Crystal & Symmetry & Case & Functional & Remark & Result & measured \\
\hline
CsTlFBr & P4mm, tetragonal & - & DFT-PBE & doubtful & hole mass (harmonic mean over directions) 0.641 m_e & - \\
Ge2SbGaTe5 & P3m1 & - & r2SCAN+rVV10 & - & density of states within about 0.2 eV of the Fermi level 0.252 states/eV per atom & - \\
potassium bismuth oxide (KBiO₂) & R3̄m, rhombohedral & - & DFT-PBEsol & - & volume 17.2 Å³/atom & KBiO2 (C2/c): volume 18.92 Å³/atom (diffraction) \\
Ge₂ZrTiO₆ & Pmm2, orthorhombic & at a pressure of 3 GPa & DFT-PBEsol & - & lattice constant a 3.833 Å; lattice constant b 7.610 Å; lattice constant c 4.320 Å; density 5.012 g/cm³; mean distance to the nearest neighbour 1.940 Å; shortest distance from Ti to its first shell of neighbours 1.714 Å & - \\
rock-salt lanthanum monophosphide & - & -1.2% equibiaxial strain in (001) & DFT-PBEsol & - & energy relative to the unstrained cell 4.991 meV/atom; mean in-plane stress, positive in tension -2.456 GPa & - \\
intermetallic La₂Ag₃Cu₃Al₄ & Amm2, orthorhombic & [010] axis strained by +1.6%, remaining dimensions unchanged & DFT-r2SCAN & - & density of states within about 0.4 eV of the Fermi level 0.426 states/eV per atom; energy relative to the unstrained cell 2.125 meV/atom; uniaxial stress, positive in tension 2.241 GPa & - \\
SrMn2BiO6 & I4mm & spins alternating (101) planes & DFT-r2SCAN & doubtful: it includes the strain energy of another functional's geometry & energy relative to the ferromagnetic start 207.0 meV per Mn atom & - \\
molybdenum rhenium telluride (MoReTe₄) & P6̄m2, hexagonal & - & rev-vdW-DF2 & - & density of states within about 0.2 eV of the Fermi level 0.623 states/eV per atom; spin polarisation near the Fermi level 13.70 %; largest spin moment on one atom 0.336 μB & - \\
ordered Cd₀.₅Zn₀.₅Se & R3m, rhombohedral & +2% equibiaxial strain in (0001) & DFT (LDA) & - & strain normal to the (0001) plane -1.564 % & - \\
HfVS₃Se & - & two-dimensional structure, cell parameters taken from HfSnS₃Se & rev-vdW-DF2 & - & theoretical band gap 0.00 eV & - \\
ordered Sc₀.₇₅In₀.₂₅N & C2/m, monoclinic & at a pressure of 3 GPa & DFT-PBE & - & lattice constant a 10.62 Å; lattice constant b 3.223 Å; lattice constant c 5.563 Å; density 5.409 g/cm³; mean distance to the nearest neighbour 2.233 Å; shortest distance from Sc to its first shell of neighbours 2.211 Å & - \\
ordered Ga₁.₅Al₀.₅O₃ & Cm, monoclinic & - & RPBE & - & theoretical smallest direct gap 2.595 eV & Ga1.5Al0.5O3 (alloy, monoclinic beta, C2/m): band gap 5.15 eV (film, XPS energy loss onset) \\